Simulation summary

Calculations on AlSbBr5 (P-1) with r2SCAN+D4 yield a volume of 37.9 Å³/atom.
With r2SCAN, we obtain for sodium germanide (NaGe) (C2/c) a volume of 24.6 Å³/atom.
With r2SCAN+rVV10, we obtain for thallium iridium sulfide (TlIrS2) (R-3m) a volume of 20.1 Å³/atom.
With PBEsol, we obtain for yttrium copper silicide (Y6Cu5Si7) (P-62m) a volume of 18.2 Å³/atom.
Calculations on potassium magnesium arsenide (K4MgAs2) (R-3m) with r2SCAN+rVV10 yield a volume of 38.2 Å³/atom.
Calculations on NaAs3Te2 (P-3m1) with r2SCAN yield a volume of 25.4 Å³/atom.
Calculations on mercury niobium oxide (HgNbO3) (P2_1/c) with r2SCAN yield a volume of 15.3 Å³/atom.
Calculations on thallium platinum chloride (Tl2PtCl6) (Fm-3m) with r2SCAN+rVV10 yield a volume of 25.3 Å³/atom. As measured, it has a volume of 25.79 Å³/atom (diffraction).
Calculations on GeCl2 (P4_12_12) with optB86b-vdW yield a volume of 27.6 Å³/atom.
With r2SCAN, we obtain for ordered W0.8Mo0.2 (I4/m) a volume of 15.8 Å³/atom.
With r2SCAN, we obtain for sodium sulfide (Na2S) (P4/nmm) a volume of 21.7 Å³/atom. Experiment gives Na2S (Fm-3m) a volume of 23.39 Å³/atom (diffraction).
With HSE06, we obtain for CuSi2P3 (Cc) a volume of 17.9 Å³/atom.